{"formula": "monoclinic GeSi2N4", "sg": "Pm", "xc": "GGA-PBE", "shortest Ge–neighbor distance in the first coordination shell [angstrom]": 1.819, "distance from Ge to its farthest first-shell neighbor [angstrom]": 1.865}
{"formula": "trigonal Mg2Zn4S5Se", "sg": "P3m1", "xc": "GGA-PBE", "electron effective mass [mₑ]": 0.18}
{"formula": "monoclinic MnFeCo2", "sg": "P2/m", "case": "+2% uniaxial strain along [100]", "xc": "GGA-PBE", "average Fermi velocity [10⁵ m/s]": 2.733, "spin polarisation of the electronic states near the Fermi level [%]": -7.71, "largest atomic spin magnetic moment [Bohr magnetons]": 2.696, "strain energy Es [meV atom⁻¹]": 3.411, "tension-positive uniaxial stress [GPa]": 4.658}
{"formula": "orthorhombic In3PSb2", "sg": "Imm2", "case": "-0.75% uniaxial strain along [100]", "xc": "GGA-PBEsol", "strain energy Es [meV atom⁻¹]": 0.363, "tension-positive uniaxial stress [GPa]": -0.488}
{"formula": "orthorhombic ordered Hf0.25Ti0.75Si", "sg": "Pmmm", "xc": "GGA-PBE", "lattice parameter a [angstrom]": 3.697, "b-axis lattice constant [angstrom]": 4.365, "cell parameter along the c axis [angstrom]": 7.644, "crystallographic density Dx [g/cm^3]": 5.849, "mean distance to the closest neighbouring atom [angstrom]": 2.639, "shortest Ti–neighbor distance in the first coordination shell [angstrom]": 2.607}
{"formula": "orthorhombic MnFePd3Ni3", "sg": "Pmm2", "case": "+1.6% uniaxial strain along [001]", "xc": "GGA-PBEsol", "density of states N(E) averaged over approximately EF ± 0.2 eV [states/eV per atom]": 0.720, "spin polarisation of the electronic states near the Fermi level [%]": -38.16, "largest atomic spin magnetic moment [Bohr magnetons]": 3.601, "strain energy Es [meV atom⁻¹]": 1.414, "tension-positive uniaxial stress [GPa]": 2.362}
{"formula": "monoclinic ZrGeSi2O8", "sg": "C2/m", "xc": "SevenNet-0 (machine-learned potential)", "lowest zone-centre optic mode frequency (negative when imaginary) [cm^-1]": 114.2}
{"formula": "orthorhombic CaEu2Zn8", "sg": "Immm", "xc": "PBE+U", "largest atomic spin magnetic moment [Bohr magnetons]": 6.750}
{"formula": "TaNbMo2Se8", "case": "two-dimensional crystal, +0.75% uniaxial strain in its plane, at right angles to a shortest lattice vector", "xc": "LDA", "work function [eV]": 5.73}
{"formula": "hexagonal WSe2", "sg": "P63/mmc", "case": "on the lattice of WS2", "expt.": "unstrained WSe2 (2H, P63/mmc): band gap 1.2 eV", "xc": "LDA", "theoretical E_gap [eV]": 0.61}
{"formula": "rhombohedral ordered In0.4Al0.6N", "sg": "R-3m", "xc": "GGA-PBE", "remark": "doubtful", "hole effective mass (harmonic mean over directions) [mₑ]": 0.778}
{"formula": "rock-salt LuS", "expt.": "volume 18.82 Å³/atom (diffraction)", "xc": "GGA-PBE", "mean atomic volume [A^3/atom]": 19.5}
{"formula": "orthorhombic Cs2HgSe2", "sg": "Pbam", "expt.": "band gap 2.9 eV (powder, diffuse reflectance)", "xc": "GGA-PBE", "theoretical E_gap [eV]": 1.95}
{"formula": "trigonal Ga2AlN3", "sg": "P-3m1", "case": "at 8 GPa", "xc": "MACE-MPA-0 (machine-learned potential)", "mean atomic volume [A^3/atom]": 9.0}
{"formula": "orthorhombic Al3BSb2As2", "sg": "Pmm2", "xc": "MACE-MPA-0 (machine-learned potential)", "mean atomic volume [A^3/atom]": 23.7}
{"formula": "Sr3Co2O5Br2", "sg": "I4/mmm", "xc": "LDA", "density of states N(E) averaged over approximately EF ± 0.4 eV [states/eV per atom]": 0.579, "spin polarisation of the electronic states near the Fermi level [%]": -66.58, "largest atomic spin magnetic moment [Bohr magnetons]": 1.195}